Calculated properties

With DFT (r2SCAN), we obtain for ordered MgS<sub>0.25</sub>Se<sub>0.75</sub>(11-20) [No. 187] (film 11.1 angstroms in thickness) a surface energy per unit area of 0.5 J m-2.
Calculations on a Ga substitutional on Cd in Zn<sub>2</sub>CdSb<sub>2</sub>P<sub>4</sub> [No. 111] (sublattice concentration 1/4) with PET-MAD-S 1.6 (machine-learned potential) yield an energy of substitution of 0.0 eV.
Calculations on the (11-20) surface of GaInSb2 [P3m1] (8.8 Å film) with DFT (LDA) yield an E<sub>vac</sub> − E<sub>CBM</sub> of 4.1 eV.
Calculations on Ti<sub>2</sub>AlC MAX phase(11-20) (film 4.6 angstroms in thickness) with DFT-PBEsol yield a near-Fermi-level density of states (DOS, window half-width ≈ 0.2 eV) of 0.839 states/eV per atom.
With DFT-PBEsol, we obtain for the (10-10) surface of Pd2As [P-62m] (11.6 Å film) a surface energy per unit area of 1.0 J m-2.
With DFT-PBE, we obtain for B2 PdAl(110) [No. 221] (film 4.4 angstroms in thickness) a surface energy per unit area of 1.2 J m-2.
With DFT-PBE, we obtain for ordered Sc<sub>0.8</sub>Al<sub>0.2</sub>N(100) [No. 12] (film 13.6 angstroms in thickness) a nearest-neighbor distance averaged over all atoms of 2.095 Å, a film thickness t from the outermost nuclear positions of 12.28 Å and a shortest interatomic distance d<sub>min</sub> of 1.885 Å.
Calculations on Sb2SeTe2 [R3m] with HSEsol yield a calculated band gap of 0.3 eV. Experimentally, Sb2SeTe2 (alloy, R-3m) has a band gap of 0.24 eV (300 K, infrared transmission).